Computed values

Experimentally, UCdO4 (Cmmm) has a volume of 14.09 Å³/atom (diffraction). With SCAN, we obtain for β-UCdO4 a mean atomic volume of 14.2 Å^3/atom.

With PBEsol, we obtain for monoclinic Y4SiGeTe2 (P2/m, no. 10) a mean atomic volume of 26.3 Å^3/atom.

Calculations on orthorhombic La3Li2Sn2 (Immm, no. 71) ((001)-plane biaxial strain: +1.2%) with PBEsol yield a mean atomic volume of 28.6 Å^3/atom.

With r2SCAN, we obtain for rhombohedral Pt3Cu2 (R-3m, no. 166) (at a pressure of 5 GPa) a mean atomic volume of 13.7 Å^3/atom.

With PET-OMat-S (machine-learned potential), we obtain for rhombohedral In3Al2P3As2 (R3m, no. 160) (at a pressure of 2 GPa) a mean atomic volume of 24.5 Å^3/atom.

Calculations on orthorhombic CaEuFe4Si4 (Cmmm, no. 65) ((010)-plane biaxial strain: -1%) with PBEsol yield a mean atomic volume of 14.8 Å^3/atom.

Calculations on tetragonal La2FeIr4Ga3 (P-4m2, no. 115) with PET-OMat-S (machine-learned potential) (remark: not the ground state) yield a mean atomic volume of 19.0 Å^3/atom.

As measured, ZrS (P4/nmm) has a volume of 19.88 Å³/atom (diffraction). Calculations on rock-salt ZrS with PBEsol yield a mean atomic volume of 17.3 Å^3/atom.

Calculations on triclinic ZrSeTe (P1, no. 1) with r2SCAN+D3(BJ) yield a mean atomic volume of 28.4 Å^3/atom.

With SCAN+rVV10, we obtain for trigonal ZrSe2O6 (P-3m1, no. 164) a mean atomic volume of 15.5 Å^3/atom.

With PET-OMAD-S+D3(BJ) (machine-learned potential), we obtain for monoclinic C3Br5AuClN (P2_1/m, no. 11) (remark: doubtful: the cell's symmetry or starting geometry may have kept it from a lower structure) a mean atomic volume of 22.8 Å^3/atom.

With PBEsol, we obtain for orthorhombic NiCoSe3 (Cmc2_1, no. 36) a mean atomic volume of 16.0 Å^3/atom.

In experiments on unstrained URhAl (P-62m), the volume is 18.79 Å³/atom (diffraction). Calculations on hexagonal URhAl (P-62m, no. 189) (+0.75% uniaxial strain parallel to [0001]) with PBEsol yield a mean atomic volume of 17.9 Å^3/atom.

Calculations on orthorhombic Ta3W2Mo3 (Immm, no. 71) (+0.8% uniaxial strain parallel to [010]) with MACE-MPA-0 (machine-learned potential) yield a mean atomic volume of 16.7 Å^3/atom.

Experiment gives SrNiO2 (Cmcm) a volume of 14.34 Å³/atom (diffraction). Calculations on infinite-layer SrNiO2 with PBEsol yield a mean atomic volume of 12.6 Å^3/atom.

With PBEsol, we obtain for orthorhombic Pd6AlSb (Cmmm, no. 65) (remark: doubtful: it relaxed to a cell whose proportions differ from the given one's by over 8%) a mean atomic volume of 15.0 Å^3/atom.

With r2SCAN, we obtain for TiV3Pb2Ge2 (P3m1) a mean atomic volume of 19.1 Å^3/atom.

With AM05, we obtain for hexagonal LaGaSn (P6/mmm, no. 191) a mean atomic volume of 25.9 Å^3/atom.

With r2SCAN, we obtain for rhombohedral KSbF6 (R-3, no. 148) a mean atomic volume of 14.6 Å^3/atom.

Calculations on InMnGaF6 (P312) with MS2 yield a mean atomic volume of 16.7 Å^3/atom.

Calculations on orthorhombic Ni5Cu2Au2 (Immm, no. 71) with EAM (force field) yield a mean atomic volume of 12.4 Å^3/atom.

Calculations on rhombohedral Y3Pd2Ga7 (R-3m, no. 166) with MACE-MPA-0 (machine-learned potential) yield a mean atomic volume of 18.7 Å^3/atom.

With PBEsol, we obtain for trigonal TiTaNbMo6 (P312, no. 149) ((0001)-plane biaxial strain: +1.5%) a mean atomic volume of 16.0 Å^3/atom.

Calculations on CaMnCl5 (C2/c) with r2SCAN yield a mean atomic volume of 25.9 Å^3/atom.

Calculations on tetragonal Sr4Hf3O10 (I4/mmm, no. 139) with r2SCAN yield a mean atomic volume of 14.4 Å^3/atom.

Calculations on YHCl2 (P63/mmc) with HSE06+D3(BJ) yield a mean atomic volume of 18.8 Å^3/atom.

With r2SCAN, we obtain for tetragonal Ti2MnIr2PdAl2 (P-4m2, no. 115) ((001)-plane biaxial strain: +0.8%) a mean atomic volume of 14.0 Å^3/atom.

With r2SCAN, we obtain for Y6AgIn5 (Cmmm) (+0.8% uniaxial strain along [001]) a mean atomic volume of 26.2 Å^3/atom.

With HSE06, we obtain for BeSe2 (Pnnm) (at 2 GPa) a mean atomic volume of 17.1 Å^3/atom.

With r2SCAN, we obtain for tetragonal Mg2Sc2Ta (I4/mmm, no. 139) a mean atomic volume of 21.9 Å^3/atom.

Calculations on MgSnP2O8 (C2/m) (+0.5% biaxial strain in the (010) plane) with MACE-MPA-0 (machine-learned potential) yield a mean atomic volume of 12.1 Å^3/atom.

With N12, we obtain for tetragonal LiCa2CuO4 (P4/mmm, no. 123) a mean atomic volume of 11.2 Å^3/atom.